{"compound": "SrPb5Te6", "space_group": "C2/m", "method": "MS-B86bl", "calculated smallest direct gap [eV]": 1.147}
{"compound": "hexagonal copper aluminum sulfide", "space_group": "P6_3/mmc", "system": "ε_[11-20] = +2.4%, uniaxial", "method": "r2SCANh", "calculated smallest direct gap [eV]": 2.630, "lab value": "unstrained CuAlS2 (chalcopyrite, I-42d): band gap = 3.49 eV (300 K, direct, electroreflectance)"}
{"compound": "orthorhombic ordered In0.5Al0.5P0.5Sb0.5", "space_group": "Pmm2", "method": "GW (G0W0@r2SCAN)", "calculated smallest direct gap [eV]": 1.018}
{"compound": "rhombohedral BFO", "system": "biaxial ε_∥ = +1%, (10-10) plane", "method": "hybrid DFT (HSE06)", "calculated smallest direct gap [eV]": 3.621, "largest spin moment on one atom [μB]": 4.062, "energy relative to the unstrained cell [meV/atom]": 0.856, "mean in-plane stress, positive in tension [GPa]": 1.086, "lab value": "unstrained BiFeO3 (rhombohedrally distorted perovskite, R3c): ordered moment = 4.11 μB (single crystal, for Fe)"}
{"compound": "hexagonal NaGaSi", "space_group": "P6_3/mmc", "method": "CAM-B3LYP", "calculated smallest direct gap [eV]": 3.022}
{"compound": "monoclinic RbCdIrBr4Cl2", "space_group": "C2", "system": "biaxial ε_∥ = +2.4%, (100) plane", "method": "hybrid DFT (HSE06)", "calculated smallest direct gap [eV]": 3.352}
{"compound": "stannite CZTSe", "method": "HSE03", "calculated smallest direct gap [eV]": 0.446, "lab value": "Cu2ZnSnSe4 (kesterite, I-4): band gap = 1.0 eV (approximate value)"}
{"compound": "sphalerite (zinc sulphide)", "system": "ε_[001] = -1%, uniaxial", "method": "hybrid DFT (HSE06)", "calculated smallest direct gap [eV]": 3.365, "lab value": "unstrained ZnS (cubic, F-43m): band gap = 3.67 eV (298 K)"}
{"compound": "trigonal ordered In0.5Al1.5NP", "space_group": "P3m1", "system": "at the lattice parameters of GaAl3N2P2", "method": "HISS", "calculated smallest direct gap [eV]": 0.953}
{"compound": "aluminum antimonide", "system": "+1.5% [110]/[001] shear strain", "method": "TASK", "calculated smallest direct gap [eV]": 2.923, "lab value": "AlSb (F-43m): smallest direct gap = 2.22 eV (single crystal, 300 K, p-type, electroreflectance)"}
{"compound": "BeZn3S4", "space_group": "P-43m", "method": "hybrid DFT (HSE06)", "calculated smallest direct gap [eV]": 4.035, "hole mass (harmonic mean over directions) [m_e]": 0.459}
{"compound": "monoclinic NaLiH4O2BrI", "space_group": "Pm", "system": "external pressure of 8 GPa", "method": "DFT (r2SCAN)", "calculated smallest direct gap [eV]": 4.945}
{"compound": "chalcopyrite silver indium telluride", "method": "hybrid DFT (HSE06)", "calculated smallest direct gap [eV]": 0.983, "lab value": "smallest direct gap = 1.12 eV (300 K, absorption)"}
{"compound": "LiBeBi", "space_group": "P63mc", "method": "PBE0", "calculated smallest direct gap [eV]": 1.866}
{"compound": "orthorhombic indium monosulfide", "space_group": "Pnnm", "system": "biaxial ε_∥ = -1.2%, (100) plane", "method": "hybrid DFT (HSE06)", "remark": "doubtful: the result may owe much to the strain of another method's geometry", "calculated smallest direct gap [eV]": 2.671, "lab value": "unstrained InS (orthorhombic, Pnnm): smallest direct gap = 2.58 eV (single crystal, 10 K, optical absorption)"}
{"compound": "trigonal HgB2C8N8", "space_group": "P-3m1", "system": "biaxial ε_∥ = +3%, (0001) plane", "method": "MVS", "calculated smallest direct gap [eV]": 5.903}